When AgHBrF (space group Cmc21, no. 36) is calculated with r2SCAN+rVV10, the formation energy per atom is -1.0 eV per atom. We ran DFT (r2SCAN) on LiYb6Cu22 (space group Fm-3m, no. 225) and found that its formation energy per atom is -0.1 eV per atom. When Cu2Ti5O11 (space group P-1, no. 2) is calculated with DFT (r2SCAN), the formation energy per atom is -2.8 eV per atom. We ran r2SCAN+rVV10 on HgIn4Se3 (space group Pmn21, no. 31) and found that its formation energy per atom is -0.4 eV per atom. When pyrite-type RhSe2 is calculated with DFT (r2SCAN), the formation energy per atom is -0.5 eV per atom. We ran r2SCAN+rVV10 on CaSc7In8Te16 (space group C2/m, no. 12) and found that its formation energy per atom is -1.0 eV per atom. When Ni7Ga16TeS32 (space group C2/m, no. 12) is calculated with r2SCAN+rVV10, the formation energy per atom is -0.7 eV per atom. When MgHfTaN3 (space group R3m, no. 160) is calculated with DFT (r2SCAN), the formation energy per atom is -1.5 eV per atom. We ran r2SCAN+U+rVV10 on MnMoTeO6 (space group P21212) and found that its formation energy per atom is -1.7 eV per atom. As measured, ZnO (P63mc) has a formation enthalpy of -83.17 kcal/mol (powder, 298 K, inactive, BET 0.5 m2/g). We ran hybrid DFT (HSE06) on ZnO (space group P31m, no. 157) and found that its formation energy per atom is -1.5 eV per atom. When LiAgZn4Al2O8 (space group P21/c, no. 14) is calculated with DFT (r2SCAN), the formation energy per atom is -2.1 eV per atom. When Sr4YAlO6Cl2 (space group Pmma, no. 51) is calculated with r2SCAN+rVV10, the formation energy per atom is -3.3 eV per atom. When YGaO3 (space group Pna21, no. 33) (no spin) is calculated with hybrid DFT (HSE06), the formation energy per atom is -2.8 eV per atom. When Sr4Al6O12Te sodalite is calculated with DFT (r2SCAN), the formation energy per atom is -3.2 eV per atom. When MnTi2O4 (space group Pnnm, no. 58) is calculated with DFT (r2SCAN), the formation energy per atom is -2.8 eV per atom. When Na2Al2Si2Te2Se5S (space group P1, no. 1) is calculated with r2SCAN+rVV10, the formation energy per atom is -0.8 eV per atom. We ran LAK on Sc2NbN3 (space group I4/mmm, no. 139) and found that its formation energy per atom is -1.7 eV per atom. When CaLaYO4 (space group Pnma) is calculated with DFT (r2SCAN), the formation energy per atom is -3.5 eV per atom. We ran r2SCAN+rVV10 on (N2Se2S)(CF3SO3) (space group P21/c) and found that its formation energy per atom is -0.8 eV per atom. When Zr5Pb3 (P63/mcm) is measured, the formation enthalpy is -404 kJ/mol (give or take 0.032, by direct synthesis calorimetry). When Zr5Pb3 (space group P63/mcm, no. 193) is calculated with r2SCAN+rVV10, the formation energy per atom is -0.4 eV per atom. When LiMg7AlV6O15 (space group P1, no. 1) is calculated with r2SCAN+U, the formation energy per atom is -2.7 eV per atom. Experimentally, NiWO4 (P2/c) has a formation enthalpy of -270.9 kcal/mol (298 K). When NiWO4 (space group P-421m, no. 113) is calculated with r2SCAN+U, the formation energy per atom is -1.9 eV per atom. We ran r2SCAN+rVV10 on Li3Rh4AgCd4Sn4 (space group P-43m) and found that its formation energy per atom is -0.3 eV per atom. We ran r2SCAN+rVV10 on Ti3C2Bi2 (space group R-3m) and found that its formation energy per atom is -0.7 eV per atom.